Q: What does r²SCAN give for CuAg2Ge2Si3P6 (space group I-42m)?
A: The shear modulus μ is 45 GPa and the Young modulus is 114 GPa.

Task: estimate the r²SCAN result for Cs4Hg3Zn3Si2Se12 (space group C2/c).
Answer: shear modulus μ 12 GPa and Young modulus 31 GPa

Task: estimate the r²SCAN result for Cu7Ni (space group Fm-3m).
Answer: shear modulus μ 63 GPa and Young modulus 168 GPa

Q: What does r2SCAN+rVV10 give for LiBeSb (space group R3m)?
A: The shear modulus μ is 54 GPa and the Young modulus is 124 GPa.

Task: estimate the r²SCAN result for GeSi7O16 (space group P3121).
Answer: shear modulus μ 41 GPa and Young modulus 92 GPa

Q: What does r²SCAN give for Ta7GdO19 (space group P-6c2)?
A: The shear modulus μ is 53 GPa and the Young modulus is 147 GPa.

Task: estimate the r²SCAN result for Ac2Si2O7 (space group P2_1/c).
Answer: shear modulus μ 38 GPa and Young modulus 100 GPa

Q: What does r²SCAN give for WSi2As4 (space group R3m)?
A: The shear modulus μ is 25.4 GPa and the Young modulus is 62 GPa.

Q: What does r2SCAN+U give for NbTiO4 (space group C2/m)?
A: The shear modulus μ is 105 GPa and the Young modulus is 275 GPa.

Task: estimate the r²SCAN result for CuSn2SbTe4 (space group R3m).
Answer: shear modulus μ 24 GPa and Young modulus 62 GPa

Q: What does r2SCAN+U give for Co4Nb2O9 (space group P-3c1)?
A: The shear modulus μ is 54 GPa and the Young modulus is 148 GPa.

Q: What does r2SCAN+rVV10 give for tsumoite (BiTe)?
A: The shear modulus μ is 19 GPa and the Young modulus is 48 GPa.

Task: estimate the r2SCAN+rVV10 result for LaTlTeSe (space group F-43m).
Answer: shear modulus μ 19 GPa and Young modulus 49 GPa

Task: estimate the r²SCAN result for KRbAs (space group R-3m).
Answer: shear modulus μ 9 GPa and Young modulus 22 GPa

Task: estimate the r2SCAN+rVV10 result for Cd5P2I4 (space group Cm).
Answer: shear modulus μ 10 GPa and Young modulus 27 GPa

Q: What does r2SCAN+U give for Ta3TiCu3O11 (space group Cc)?
A: The shear modulus μ is 70 GPa and the Young modulus is 189 GPa.

Q: What does r²SCAN give for MgCu (space group Pm-3m)?
A: The shear modulus μ is 42 GPa and the Young modulus is 106 GPa.

Task: estimate the r²SCAN result for CoLi4H4 (space group I4/m).
Answer: shear modulus μ 36 GPa and Young modulus 85 GPa

Q: What does r2SCAN+rVV10 give for GaLiSi2SeS (space group P-3m1)?
A: The shear modulus μ is 27 GPa and the Young modulus is 68 GPa.

Task: estimate the r2SCAN+rVV10 result for CaMg(O2)2 (space group R-3).
Answer: shear modulus μ 52 GPa and Young modulus 135 GPa

Q: What does r2SCAN+U give for CuLaO3 (space group Cmme)?
A: The shear modulus μ is 42 GPa and the Young modulus is 114 GPa.

Q: What does r²SCAN give for Zn8Cu9Ca2 (space group R-3m)?
A: The shear modulus μ is 39 GPa and the Young modulus is 103 GPa.

Task: estimate the r²SCAN result for AlSbO4 (space group Cmm2).
Answer: shear modulus μ 130 GPa and Young modulus 328 GPa

Task: estimate the r²SCAN result for Si3C (space group P-4m2).
Answer: shear modulus μ 96 GPa and Young modulus 231 GPa

Task: estimate the r2SCAN+rVV10 result for Cu2Tl2SiTe4 (space group Ibam).
Answer: shear modulus μ 10 GPa and Young modulus 28 GPa

Task: estimate the r²SCAN result for Gd2S3-type Y2O3 (space group Pnma).
Answer: shear modulus μ 74 GPa and Young modulus 193 GPa
Experimentally, Y2O3 (Ia-3) has a shear modulus of 66.3 GPa (single crystal, 295 K, Brillouin spectroscopy) and a Young's modulus of 170 GPa (ceramic).

Q: What does r²SCAN give for Hf3Sc (space group P6_3/mmc)?
A: The shear modulus μ is 61 GPa and the Young modulus is 150 GPa.

Q: What does r2SCAN+rVV10 give for ordered W0.5Mo0.5S2 (space group R-3m)?
A: The shear modulus μ is 36 GPa and the Young modulus is 88 GPa.

Task: estimate the r²SCAN result for HfTi3W2Al2 (space group Pn-3m).
Answer: shear modulus μ 63 GPa and Young modulus 167 GPa

Task: estimate the r²SCAN result for WTa8 (space group P-31m).
Answer: shear modulus μ 72 GPa and Young modulus 193 GPa

Q: What does r2SCAN+rVV10 give for RhAsSe (space group Pmn21)?
A: The shear modulus μ is 80 GPa and the Young modulus is 202 GPa.

Task: estimate the r²SCAN result for VTiN2 (space group R-3m).
Answer: shear modulus μ 193 GPa and Young modulus 468 GPa